First-principles data

formula & symmetry & case & measured & theory & remark & result \\
\hline
AlCoRuTa & Pmmm & - & - & DFT-r2SCAN & - & density of states N(E) averaged over approximately E$_{F}$ ± 0.2 eV 0.362 states/eV per atom; Fermi-surface average of v$_{F}$ 4.319 10⁵ m/s; spin polarisation near the Fermi level 88.79 %; highest spin magnetic moment among all atomic sites 1.219 μ_B; orbital magnetic moment μ$_{L}$ of the most magnetic species 0.073 μ_B \\
HfZrV6Ge4 & Amm2 & +1.2% biaxial strain in the (001) plane & - & DFT-r2SCAN & - & E$_{strained}$ − E$_{unstrained}$ 4.031 meV per atom; average of the two in-plane principal stresses (tension taken as positive) 3.463 GPa \\
Mn$_{3}$B & Pnma & - & - & BEEF-vdW & doubtful: it includes the strain energy of another functional's geometry & ΔE$_{f}$ 0.0 eV/atom \\
NiCr$_{3}$P$_{4}$ & Cc & - & - & PET-OMat-S (machine-learned potential) & - & bulk modulus K 146 GPa \\
Li$_{2}$Se$_{2}$SbPS$_{2}$ & Pm & - & - & DFT-PBEsol & - & mass density 3.911 g/cm3; average distance from each atom to its closest neighbor 2.424 Å; lattice constant a 3.942 Å; b lattice parameter 3.768 Å; c lattice constant 33.37 Å; lattice parameter β (conventional cell) 92.61 ° \\
Ba2NiFe2O6 & Cmce & - & - & PBE+U & - & lattice constant a 5.472 Å; b lattice parameter 21.08 Å; c lattice constant 5.885 Å \\
Zn$_{8}$IrCu$_{3}$ & Pm$\bar{3}$m & - & - & r2SCAN+SOC & - & atomic volume 16 Å³/atom \\
CdO & Pm-3m & - & CdO (Fm-3m): volume = 12.94 Å³/atom (diffraction) & optPBE-vdW & - & atomic volume 13 Å³/atom \\
C$_{4}$Cl$_{3}$CoO$_{4}$Si & R3 & - & - & rVV10 & - & atomic volume 19 Å³/atom \\
Ni$_{2}$La$_{3}$S$_{6}$ & I4/mmm & (001) in-plane biaxial strain of +2.4% & - & r2SCAN+rVV10+SOC & - & atomic volume 22 Å³/atom \\
W$_{2}$LaSiGeC & P4mm & fixed LaCr$_{2}$SiGeC cell & - & DFT-PBEsol & - & density of states N(E) averaged over approximately E$_{F}$ ± 0.2 eV 0.495 states/eV per atom; Hill shear modulus 146.9 GPa; Hill Young's modulus E$_{H}$ 378.9 GPa; elastic stiffness c11 596.6 GPa; elastic stiffness c12 163.2 GPa; elastic stiffness c13 208.4 GPa \\
Cu$_{2}$Pd$_{3}$W & P4/mmm & (001) in-plane biaxial strain of +2% & - & DFT-HSE06 & - & calculated energy gap 0.0 eV \\